{"compound": "YBr₃", "space_group": "Pm3̄m", "method": "GGA-PBE", "Voigt–Reuss–Hill shear modulus [GPa]": 14.08, "polycrystalline Young's modulus (Hill) [GPa]": 36.44, "elastic tensor component C11 [GPa]": 76.10, "elastic tensor component C12 [GPa]": 6.14, "elastic tensor component C44 [GPa]": 6.83}
{"compound": "ordered In₀.₅Ga₀.₅Sb", "space_group": "P3m1", "method": "GGA-PBEsol", "remark": "doubtful", "Voigt–Reuss–Hill shear modulus [GPa]": 24.05, "polycrystalline Young's modulus (Hill) [GPa]": 61.40, "elastic tensor component C11 [GPa]": 79.62, "elastic tensor component C12 [GPa]": 30.87, "elastic tensor component C13 [GPa]": 23.59, "elastic tensor component C33 [GPa]": 97.58}
{"compound": "Al₃P₂As", "space_group": "P3m1", "method": "PET-OMAD-S (machine-learned potential)", "Voigt–Reuss–Hill shear modulus [GPa]": 40.09, "polycrystalline Young's modulus (Hill) [GPa]": 102.7, "elastic tensor component C11 [GPa]": 140.3, "elastic tensor component C12 [GPa]": 52.10, "elastic tensor component C13 [GPa]": 42.14, "elastic tensor component C33 [GPa]": 147.6}
{"compound": "Cd₄Hg₃SeTe₆", "space_group": "R3m", "method": "PET-MAD-S 1.6 (machine-learned potential)", "Voigt–Reuss–Hill shear modulus [GPa]": 11.38, "polycrystalline Young's modulus (Hill) [GPa]": 31.14, "elastic tensor component C11 [GPa]": 58.82, "elastic tensor component C12 [GPa]": 31.61, "elastic tensor component C13 [GPa]": 27.08, "elastic tensor component C33 [GPa]": 64.85}
{"compound": "ilmenite-type MgGeO₃", "system": "on the lattice of MgCoO3", "method": "GGA-PBE", "Voigt–Reuss–Hill shear modulus [GPa]": 104.7, "polycrystalline Young's modulus (Hill) [GPa]": 267.7, "elastic tensor component C11 [GPa]": 382.7, "elastic tensor component C12 [GPa]": 157.6, "elastic tensor component C13 [GPa]": 107.4}
{"compound": "Cs₂Te", "space_group": "Fm3̄m", "method": "PET-OMat-S (machine-learned potential)", "Voigt–Reuss–Hill shear modulus [GPa]": 4.13, "polycrystalline Young's modulus (Hill) [GPa]": 10.88, "elastic tensor component C11 [GPa]": 16.72, "elastic tensor component C12 [GPa]": 6.46, "elastic tensor component C44 [GPa]": 3.58, "VRH Poisson's ratio": 0.316}
{"compound": "B2PN", "space_group": "P-4m2", "method": "GGA-PBEsol", "Voigt–Reuss–Hill shear modulus [GPa]": 214.9, "polycrystalline Young's modulus (Hill) [GPa]": 492.6, "elastic tensor component C11 [GPa]": 515.4, "elastic tensor component C12 [GPa]": 40.38, "elastic tensor component C13 [GPa]": 118.7}
{"compound": "Ru2RhNi", "space_group": "Pmmm", "method": "PET-OMat-S (machine-learned potential)", "Voigt–Reuss–Hill shear modulus [GPa]": 137.9, "polycrystalline Young's modulus (Hill) [GPa]": 350.7, "VRH Poisson's ratio": 0.272, "longitudinal sound velocity vl (polycrystalline) [km/s]": 6.194, "isotropic aggregate VS [km/s]": 3.469, "Debye temperature (elastic) [K]": 486.7}
{"compound": "Cu₂ZnSiO₄", "space_group": "P3̄m1", "method": "MACE-MPA-0 (machine-learned potential)", "Voigt–Reuss–Hill shear modulus [GPa]": 47.89, "polycrystalline Young's modulus (Hill) [GPa]": 128.4, "elastic tensor component C11 [GPa]": 188.6, "elastic tensor component C12 [GPa]": 76.64, "elastic tensor component C13 [GPa]": 109.1, "elastic tensor component C33 [GPa]": 280.0}
{"compound": "ordered Ta₀.₅Nb₀.₅N", "space_group": "P3m1", "method": "MACE-MPA-0 (machine-learned potential)", "Voigt–Reuss–Hill shear modulus [GPa]": 42.80, "polycrystalline Young's modulus (Hill) [GPa]": 120.8, "elastic tensor component C11 [GPa]": 280.7, "elastic tensor component C12 [GPa]": 198.7, "elastic tensor component C13 [GPa]": 195.8, "elastic tensor component C33 [GPa]": 301.9}
{"compound": "FeSi-type RuGe", "method": "GGA-PBEsol", "Voigt–Reuss–Hill shear modulus [GPa]": 89.08, "polycrystalline Young's modulus (Hill) [GPa]": 232.4, "elastic tensor component C11 [GPa]": 273.7, "elastic tensor component C12 [GPa]": 160.3, "elastic tensor component C44 [GPa]": 120.6}
{"compound": "ordered Ga₀.₅Al₀.₅Sb", "space_group": "R3m", "method": "vdW-DF-C09", "Voigt–Reuss–Hill shear modulus [GPa]": 29.33, "polycrystalline Young's modulus (Hill) [GPa]": 74.23, "elastic tensor component C11 [GPa]": 97.05, "elastic tensor component C12 [GPa]": 33.19, "elastic tensor component C13 [GPa]": 27.71}
{"compound": "cristobalite-type BAsO₄", "method": "AM05", "Voigt–Reuss–Hill shear modulus [GPa]": 40.12, "polycrystalline Young's modulus (Hill) [GPa]": 96.70, "elastic tensor component C11 [GPa]": 114.2, "elastic tensor component C12 [GPa]": -7.45, "elastic tensor component C13 [GPa]": 47.78}
{"compound": "W5B2Si", "space_group": "I4/mcm", "method": "SevenNet-l3i5 (machine-learned potential)", "Voigt–Reuss–Hill shear modulus [GPa]": 101.0, "polycrystalline Young's modulus (Hill) [GPa]": 275.2, "elastic tensor component C11 [GPa]": 439.7, "elastic tensor component C12 [GPa]": 255.3, "elastic tensor component C13 [GPa]": 294.6, "elastic tensor component C33 [GPa]": 429.3}
{"compound": "Mg₄YNbO₈", "space_group": "I4̄", "method": "SevenNet-l3i5 (machine-learned potential)", "Voigt–Reuss–Hill shear modulus [GPa]": 26.74, "polycrystalline Young's modulus (Hill) [GPa]": 72.25, "elastic tensor component C11 [GPa]": 105.4, "elastic tensor component C12 [GPa]": 69.80, "elastic tensor component C13 [GPa]": 68.60, "elastic tensor component C33 [GPa]": 102.2}
{"compound": "cubic LaAlO3", "space_group": "Pm-3m", "method": "MACE-MPA-0 (machine-learned potential)", "Voigt–Reuss–Hill shear modulus [GPa]": 124.3, "polycrystalline Young's modulus (Hill) [GPa]": 309.1, "elastic tensor component C11 [GPa]": 334.1, "elastic tensor component C12 [GPa]": 133.6, "elastic tensor component C44 [GPa]": 143.6, "VRH Poisson's ratio": 0.243}
{"compound": "hexagonal GeSb₂Te₄", "method": "rVV10", "Voigt–Reuss–Hill shear modulus [GPa]": 22.81, "polycrystalline Young's modulus (Hill) [GPa]": 56.49, "elastic tensor component C11 [GPa]": 76.36, "elastic tensor component C12 [GPa]": 18.33, "elastic tensor component C13 [GPa]": 23.88}
{"compound": "ordered TlBr₀.₅I₀.₅", "space_group": "P4/mmm", "method": "PET-MAD-S 1.6 (machine-learned potential)", "Voigt–Reuss–Hill shear modulus [GPa]": 12.58, "polycrystalline Young's modulus (Hill) [GPa]": 31.25, "elastic tensor component C11 [GPa]": 42.01, "elastic tensor component C12 [GPa]": 8.35, "elastic tensor component C13 [GPa]": 10.12, "elastic tensor component C33 [GPa]": 40.49}
{"compound": "Ti₈Al₂C₃N₃", "space_group": "P3m1", "method": "PET-OMat-S (machine-learned potential)", "Voigt–Reuss–Hill shear modulus [GPa]": 128.7, "polycrystalline Young's modulus (Hill) [GPa]": 311.2, "elastic tensor component C11 [GPa]": 357.2, "elastic tensor component C12 [GPa]": 93.02, "elastic tensor component C13 [GPa]": 92.68, "elastic tensor component C33 [GPa]": 332.5}
{"compound": "MoSeTe", "space_group": "P6̄m2", "method": "rev-vdW-DF2", "Voigt–Reuss–Hill shear modulus [GPa]": 33.37, "polycrystalline Young's modulus (Hill) [GPa]": 80.35, "elastic tensor component C11 [GPa]": 151.4, "elastic tensor component C12 [GPa]": 35.84, "elastic tensor component C13 [GPa]": 12.46}
{"compound": "MnCo2Pt3Ni2", "space_group": "P4mm", "method": "MACE-MPA-0 (machine-learned potential)", "Voigt–Reuss–Hill shear modulus [GPa]": 87.02, "polycrystalline Young's modulus (Hill) [GPa]": 226.2, "elastic tensor component C11 [GPa]": 335.2, "elastic tensor component C12 [GPa]": 85.39, "elastic tensor component C13 [GPa]": 154.8, "elastic tensor component C33 [GPa]": 237.3}
{"compound": "NiNaF₃", "space_group": "Pm3̄m", "system": "on the lattice of NiHgF3", "method": "GGA-PBEsol", "Voigt–Reuss–Hill shear modulus [GPa]": 26.99, "elastic tensor component C12 [GPa]": 39.37, "elastic tensor component C44 [GPa]": 23.24}
{"compound": "NaCl-type SrTe", "method": "GGA-PBEsol", "Voigt–Reuss–Hill shear modulus [GPa]": 21.76, "polycrystalline Young's modulus (Hill) [GPa]": 54.22, "elastic tensor component C11 [GPa]": 86.12, "elastic tensor component C12 [GPa]": 10.35, "elastic tensor component C44 [GPa]": 14.74}
{"compound": "Hf3ZrN4", "space_group": "I4/mmm", "method": "PET-OMat-S (machine-learned potential)", "Voigt–Reuss–Hill shear modulus [GPa]": 134.7, "polycrystalline Young's modulus (Hill) [GPa]": 342.7, "elastic tensor component C11 [GPa]": 515.0, "elastic tensor component C12 [GPa]": 119.1, "elastic tensor component C13 [GPa]": 118.8, "elastic tensor component C33 [GPa]": 513.3}
{"compound": "LaAs", "space_group": "F4̄3m", "method": "GGA-PBE", "Voigt–Reuss–Hill shear modulus [GPa]": 3.94, "polycrystalline Young's modulus (Hill) [GPa]": 11.46, "energy relative to the rock-salt phase [meV/atom]": 486.2}
{"compound": "YSc2AlN4", "space_group": "P2/m", "method": "GGA-PBEsol", "Voigt–Reuss–Hill shear modulus [GPa]": 137.6, "polycrystalline Young's modulus (Hill) [GPa]": 336.1, "VRH Poisson's ratio": 0.221, "longitudinal sound velocity vl (polycrystalline) [km/s]": 8.981, "isotropic aggregate VS [km/s]": 5.375}
{"compound": "KNbO2S", "space_group": "P4mm", "method": "GGA-PBE", "Voigt–Reuss–Hill shear modulus [GPa]": 28.31, "polycrystalline Young's modulus (Hill) [GPa]": 74.08, "VRH Poisson's ratio": 0.308, "longitudinal sound velocity vl (polycrystalline) [km/s]": 5.440, "isotropic aggregate VS [km/s]": 2.864, "Debye temperature (elastic) [K]": 358.1}
{"compound": "wurtzite Si₀.₅Ge₀.₅", "space_group": "P6₃mc", "method": "GGA-PBEsol", "Voigt–Reuss–Hill shear modulus [GPa]": 55.95, "polycrystalline Young's modulus (Hill) [GPa]": 136.7, "structural energy difference relative to the R3 form [meV/atom]": 6.41}
{"compound": "ScBi₂RuO₆", "space_group": "R3", "method": "SevenNet-0 (machine-learned potential)", "Voigt–Reuss–Hill shear modulus [GPa]": 35.45, "polycrystalline Young's modulus (Hill) [GPa]": 93.82, "elastic tensor component C11 [GPa]": 155.7, "elastic tensor component C12 [GPa]": 91.92, "elastic tensor component C13 [GPa]": 61.24, "elastic tensor component C33 [GPa]": 96.88}
{"compound": "YIn₂N₃", "space_group": "P3̄m1", "method": "PET-MAD-S 1.6+D3(BJ) (machine-learned potential)", "Voigt–Reuss–Hill shear modulus [GPa]": 100.4, "polycrystalline Young's modulus (Hill) [GPa]": 252.4, "elastic tensor component C11 [GPa]": 332.0, "elastic tensor component C12 [GPa]": 107.0, "elastic tensor component C13 [GPa]": 87.26, "elastic tensor component C33 [GPa]": 329.7}
{"compound": "Pt₂Ni₂GeSi", "space_group": "Cm", "method": "SevenNet-l3i5 (machine-learned potential)", "remark": "doubtful: it relaxed to a cell whose proportions differ from the given one's by over 8%", "Voigt–Reuss–Hill shear modulus [GPa]": 29.68, "polycrystalline Young's modulus (Hill) [GPa]": 83.92, "VRH Poisson's ratio": 0.414, "longitudinal sound velocity vl (polycrystalline) [km/s]": 4.206, "isotropic aggregate VS [km/s]": 1.614, "Debye temperature (elastic) [K]": 222.1}
{"compound": "Te", "space_group": "P3₁21", "method": "GGA-PBEsol", "remark": "doubtful", "Voigt–Reuss–Hill shear modulus [GPa]": 25.40, "polycrystalline Young's modulus (Hill) [GPa]": 62.58, "elastic tensor component C11 [GPa]": 58.55, "elastic tensor component C12 [GPa]": 13.60, "elastic tensor component C13 [GPa]": 35.26, "elastic tensor component C33 [GPa]": 90.96, "experiment": "shear modulus 15.4 GPa, Young's modulus 41 GPa, C11 32.7 GPa (single crystal, 295 K, sound velocity), C12 9 GPa (single crystal, 293 K, ultrasonic), C13 26 GPa, C33 70.8 GPa (single crystal)"}